DFT results

At the PBEsol+D3 level, MgInAlTe4 (space group I-4, No. 82) shows an atomic volume of 31.7 A^3/atom.
According to PBEsol+D3(BJ), ordered Cs1.5Rb0.5AuP (space group Pm, No. 6) has an atomic volume of 29.5 A^3/atom.
According to r²SCAN, ordered Hg0.8Mg0.2Se0.8Te0.2 (space group Imm2, No. 44) has an atomic volume of 30.2 A^3/atom.
At the GGA-PBEsol level, MgHg2Se3 (space group Cmc21, No. 36) shows an atomic volume of 27.9 A^3/atom.
At the HISS level, Au3SnSb2 (space group Fmmm, No. 69) shows an atomic volume of 23.1 A^3/atom.
According to MACE-MPA-0 (machine-learned potential), PbZn3TeSe3 (space group Pm, No. 6) has an atomic volume of 28.4 A^3/atom.
At the PET-MAD-S 1.6 (machine-learned potential) level, B4P2AsSb (space group P-4m2, No. 115) (-1.5% [001] uniaxial strain) shows an atomic volume of 13.5 A^3/atom.
According to AM05, LiRuBr4 (space group I-4, No. 82) has an atomic volume of 34.3 A^3/atom.
According to PET-MAD-S 1.6 (machine-learned potential), Y6MoO12 (space group R-3, No. 148) (-3% [11-20] uniaxial strain) has an atomic volume of 13.3 A^3/atom.
According to r²SCAN, Li2AgBiBr6 (space group R3, No. 146) (biaxial ε∥ = +2%, (0001) plane) has an atomic volume of 28.2 A^3/atom.
According to GGA-PBEsol, CdGaAsS (space group R3m) has an atomic volume of 23.6 A^3/atom.
At the PET-OMat-S+D3(BJ) (machine-learned potential) level, SnPtS3Se (space group Pm, No. 6) shows an atomic volume of 20.6 A^3/atom.
At the r²SCAN level, HfRuN2 (space group Pmma, No. 51) shows an atomic volume of 10.7 A^3/atom.
According to r²SCAN, La2Pd2Ge (space group Immm, No. 71) has an atomic volume of 22.7 A^3/atom.
According to HISS, BAl3Sb4 (space group R3m, No. 160) has an atomic volume of 26.2 A^3/atom.
At the GGA-PBEsol level, BeCdSeTe (space group Pmm2, No. 25) shows an atomic volume of 24.7 A^3/atom.
At the SevenNet-l3i5 (machine-learned potential) level, YCuSnSe3 (space group Ama2) shows an atomic volume of 24.7 A^3/atom.
According to PET-OMAD-S (machine-learned potential), HfZrB4 (space group P6/mmm) has an atomic volume of 9.9 A^3/atom.
According to r²SCAN, ordered GeS0.2Se0.6Te0.2 (space group R3m, No. 160) has an atomic volume of 24.0 A^3/atom.
At the GGA-PBEsol level, GaAl2BAs4 (space group P3m1, No. 156) shows an atomic volume of 20.5 A^3/atom.
At the vdW-DF2 level, MgZr2N (space group R3m, No. 160) shows an atomic volume of 18.9 A^3/atom.
At the r²SCAN level, InGa3As3N (space group Pm, No. 6) shows an atomic volume of 20.7 A^3/atom.
According to LDA, Ni2Ge (space group P63/mmc, No. 194) has an atomic volume of 11.2 A^3/atom.
According to HSE, Ti2Sn (space group P63/mmc, No. 194) has an atomic volume of 17.9 A^3/atom. As measured, Ti2Sn (P63/mmc) has a volume of 17.81 Å³/atom (diffraction).